DFT results

When ZrNbN2 [Pmmn] is calculated with DFT-r2SCAN, the density is 7.738 g/cc, the mean distance to the closest neighbouring atom is 2.226 angstrom, the unit cell dimension a is 3.175 angstrom, the lattice constant b is 4.512 angstrom, the lattice parameter c is 6.356 angstrom and the mean bond length between the Nb site and its 6 nearest neighbours is 2.245 angstrom.
We ran DFT-HSE06 on BaTeF6 [Fm-3m] and found that its density is 3.106 g/cc, its mean distance to the closest neighbouring atom is 2.134 angstrom, its unit cell dimension a is 9.323 angstrom and its mean bond length between the Ba site and its 6 nearest neighbours is 2.594 angstrom.
When InSb (+1% uniaxial strain along [110]) is calculated with DFT-r2SCAN, the density is 5.551 g/cc, the mean distance to the closest neighbouring atom is 2.840 angstrom, the minimum distance from In to its nearest neighbors is 2.840 angstrom, the d_max from In to its first coordination shell is 2.847 angstrom and the ⟨ε⊥⟩ is -0.256 %. When unstrained InSb (F-43m) is measured, the density is 5.78 g/cm³ (300 K).
When YGaAl2N4 [Cm] is calculated with DFT-r2SCAN, the density is 4.464 g/cc, the mean distance to the closest neighbouring atom is 1.937 angstrom, the unit cell dimension a is 12.05 angstrom, the lattice constant b is 3.288 angstrom, the lattice parameter c is 5.680 angstrom and the β (conventional cell) is 117.4 deg.
We ran r2SCAN+D3(BJ) on Hg2PI2 [P-1] and found that its density is 6.945 g/cc, its mean distance to the closest neighbouring atom is 2.509 angstrom, its unit cell dimension a is 7.137 angstrom, its lattice constant b is 7.418 angstrom, its lattice parameter c is 7.491 angstrom and its mean bond length between the P site and its 3 nearest neighbours is 2.359 angstrom.
We ran DFT-r2SCAN on PbMoSe4 [I41/a] and found that its density is 5.854 g/cc, its mean distance to the closest neighbouring atom is 2.444 angstrom, its unit cell dimension a is 6.402 angstrom, its lattice parameter c is 17.14 angstrom and its mean bond length between the Pb site and its 8 nearest neighbours is 3.249 angstrom.
We ran DFT-r2SCAN on LiRhSe2 [R-3m] and found that its density is 6.044 g/cc, its mean distance to the closest neighbouring atom is 2.580 angstrom, its unit cell dimension a is 3.727 angstrom, its lattice parameter c is 18.35 angstrom and its mean bond length between the Li site and its 6 nearest neighbours is 2.778 angstrom.
We ran DFT-r2SCAN on SrZrO3 [R-3] and found that its density is 5.028 g/cc, its mean distance to the closest neighbouring atom is 2.139 angstrom, its unit cell dimension a is 5.689 angstrom, its lattice parameter c is 16.04 angstrom and its mean bond length between the Sr site and its 6 nearest neighbours is 2.533 angstrom. Experimentally, SrZrO3 (Pnma) has a density of 5.48 g/cm³.
We ran DFT-r2SCAN on Cs5CuSb2 [R-3m] and found that its density is 4.507 g/cc, its mean distance to the closest neighbouring atom is 3.355 angstrom, its unit cell dimension a is 6.474 angstrom, its lattice parameter c is 29.58 angstrom and its avg. 1NN shell distance (Cs site) is 4.119 angstrom.
We ran DFT-r2SCAN on K2YRuO6 [Fm-3m] and found that its density is 4.354 g/cc, its mean distance to the closest neighbouring atom is 2.121 angstrom, its unit cell dimension a is 8.220 angstrom and its mean bond length between the Y site and its 6 nearest neighbours is 2.232 angstrom.
We ran DFT-PBEsol on CdAl5 [P-1] and found that its density is 3.981 g/cc, its mean distance to the closest neighbouring atom is 2.825 angstrom, its unit cell dimension a is 2.897 angstrom, its lattice constant b is 4.990 angstrom, its lattice parameter c is 7.682 angstrom and its mean bond length between the Cd site and its 12 nearest neighbours is 2.938 angstrom.
When MoPt [P21/m] is calculated with DFT-r2SCAN, the density is 15.74 g/cc, the mean distance to the closest neighbouring atom is 2.714 angstrom, the unit cell dimension a is 2.714 angstrom, the lattice constant b is 3.981 angstrom, the lattice parameter c is 5.684 angstrom and the β (conventional cell) is 90.00 deg. In the lab, MoPt (phase not stated) shows a density of 15.7 g/cm³ (approximate).
We ran DFT-r2SCAN on GaAl3PBi3 [Cm] and found that its density is 5.826 g/cc, its mean distance to the closest neighbouring atom is 2.565 angstrom, its unit cell dimension a is 14.36 angstrom, its lattice constant b is 4.330 angstrom, its lattice parameter c is 7.531 angstrom and its β (conventional cell) is 100.1 deg.
When Sr4Bi2O [I4/mmm] is calculated with DFT-r2SCAN, the density is 5.880 g/cc, the mean distance to the closest neighbouring atom is 2.888 angstrom, the unit cell dimension a is 5.023 angstrom, the lattice parameter c is 17.56 angstrom and the avg. 1NN shell distance (Sr site) is 2.652 angstrom. Experiment gives it a = 4.995 Å (single crystal, 298 K, single-crystal X-ray diffraction).
We ran DFT-r2SCAN on Pb3Ge7 [R3m] and found that its density is 6.796 g/cc, its mean distance to the closest neighbouring atom is 2.571 angstrom, its unit cell dimension a is 3.964 angstrom, its lattice parameter c is 60.85 angstrom and its mean bond length between the Pb site and its 4 nearest neighbours is 3.254 angstrom.
When CsAuS2 [P4/mbm] is calculated with DFT-r2SCAN, the density is 5.530 g/cc, the mean distance to the closest neighbouring atom is 2.678 angstrom, the unit cell dimension a is 8.112 angstrom, the lattice parameter c is 3.595 angstrom and the mean bond length between the Cs site and its 14 nearest neighbours is 3.749 angstrom.